| Formula | Symmetry | System | Functional | Remark | Result | experiment |
|---|---|---|---|---|---|---|
| CuAgMg | P4/nmm | - | AM05 | - | V/N 15.6 Å³/atom | - |
| Ag2GeSiSe4 | Fmm2 | - | GGA-PBEsol | without LO-TO splitting | highest phonon wavenumber at q = 0 (without LO–TO splitting) 409 cm^-1 | - |
| Sn2CaS3 | P-3m1 | - | r²SCAN | without LO-TO splitting | highest phonon wavenumber at q = 0 (without LO–TO splitting) 259 cm^-1 | - |
| AuAg2TeSe3Br | Cm | - | HISS | doubtful: it includes the strain energy of another functional's geometry | ΔE_mix vs. R3m Ag3TeSe3Br and R3m Au3TeSe3Br -1.783 meV atom⁻¹ | - |
| Rh2CuIn3 | Cmmm | - | HSE | - | formation energy per atom -0.44 eV per atom | - |
| In3BP3Sb | Amm2 | - | r²SCAN | - | V/N 23.8 Å³/atom | - |
| NaInRuH6 | P312 | - | MACE-MPA-0 (machine-learned potential) | - | minimum optical phonon frequency ω_min at the Γ point (imaginary modes negative) 97.44 cm^-1 | - |
| Ir5Mn | Cmmm | - | WC | - | net magnetic moment μ 0.33 μB per atom | - |
| In2Ga4N2Sb3As | P1 | - | HSE | - | average DOS within approximately ±0.4 eV of the Fermi level 0.032 states/eV per atom; ΔE_mix vs. Imm2 Ga2InNSb2 and Imm2 Ga2InNAs2 13.20 meV atom⁻¹ | - |
| IrTi2 | I4/mcm | - | GGA-PBEsol | - | minimum optical phonon frequency ω_min at the Γ point (imaginary modes negative) 72.31 cm^-1 | - |
| GaAl2N3 | Imm2 | +1% biaxial strain in the (001) plane | r²SCAN | without LO-TO splitting | highest phonon wavenumber at q = 0 (without LO–TO splitting) 724 cm^-1 | - |
| InTlCaBrCl3 | Cm | - | r²SCAN | doubtful | m_h* (harmonic average over directions) 2.904 m₀ | - |
| In6P5Sb | P3m1 | - | PET-OMat-S (machine-learned potential) | - | V/N 28.0 Å³/atom | - |
| BiCdAs | P3m1 | - | HSE | - | calculated band gap 0.00 eV | - |
| antiperovskite Mn3InN | Pm-3m | - | r2SCAN+SOC | - | average DOS within approximately ±0.2 eV of the Fermi level 0.615 states/eV per atom; maximum site-projected spin moment 3.533 Bohr magnetons; maximum absolute local orbital moment 0.014 Bohr magnetons | - |
| MgTe (magnesium telluride) | R-3m | uniaxial [11-20] strain of -2% | r2SCAN+rVV10 | - | V/N 32.9 Å³/atom | unstrained MgTe (P63mc): volume = 32.42 Å³/atom (diffraction) |
| BaAs2B2O7 | R32 | - | GGA-PBEsol | - | formation energy per atom -2.19 eV per atom | - |
| AlGa2InSb4 | P3m1 | - | TASK | - | electron effective mass 0.06 m₀ | - |
| TaBa2KO5 | Immm | - | GGA-PBEsol | - | formation energy per atom -2.74 eV per atom | - |
| Gd2Si2O7 (gadolinium pyrosilicate) | C2/m | at 10 GPa | rigid-ion Morse (force field) | - | minimum optical phonon frequency ω_min at the Γ point (imaginary modes negative) 100.8 cm^-1 | - |
| PbGe | Pmm2 | - | GGA-PBEsol | - | average DOS within approximately ±0.2 eV of the Fermi level 0.179 states/eV per atom | - |
| AgAlSe2 (silver aluminium selenide) | Pmn2_1 | - | PBEsol+D3(BJ) | - | calculated band gap 0.00 eV | AgAlSe2 (chalcopyrite, I-42d): band gap = 2.55 eV |
| FeV2 | P-3m1 | at 5 GPa | WC | - | average DOS within approximately ±0.2 eV of the Fermi level 0.587 states/eV per atom | - |
| Ca2CdTe2S | Immm | - | LDA | - | electron effective mass 0.62 m₀ | - |
| SnZnZr4 | I422 | - | r²SCAN | - | ρλ figure of merit for c-axis transport 10.55 10⁻¹⁶ Ω m² | - |
| AuPO4 (gold(III) phosphate) | C2/c | - | SevenNet-0 (machine-learned potential) | - | V/N 15.1 Å³/atom | - |
| ordered HgSe0.5Te0.5 | Pmmn | - | PBEsol+U+SOC | doubtful | average DOS within approximately ±0.2 eV of the Fermi level 0.501 states/eV per atom | - |
| TlY2CsSe4 | P-6m2 | uniaxial [0001] strain of -1% | PET-MAD-S 1.6 (machine-learned potential) | - | strain-induced change in total energy 0.569 meV atom⁻¹; axial stress under uniaxial loading (tensile positive) -0.587 GPa | - |
| PbBrI | R-3m | +2% biaxial strain in the (0001) plane | r2SCAN+D3(BJ) | - | minimum optical phonon frequency ω_min at the Γ point (imaginary modes negative) 16.50 cm^-1 | - |
| AlGaS3 | R32 | - | LDA | - | formation energy per atom -0.95 eV per atom | - |
| Zn4SSe2Te | Amm2 | - | r²SCAN | - | V/N 23.3 Å³/atom | - |
| PdBaSi2 | R-3m | - | GGA-PBEsol | - | orientation-averaged ρλ product 19.05 10⁻¹⁶ Ω m²; product of resistivity and electron mean free path in the ab plane 15.26 10⁻¹⁶ Ω m²; ρλ figure of merit for c-axis transport 37.91 10⁻¹⁶ Ω m²; Hill-averaged Poisson ratio 0.333; longitudinal acoustic velocity (polycrystalline average) 4.543 km s⁻¹; speed of sound (shear waves, polycrystal) 2.272 km s⁻¹ | - |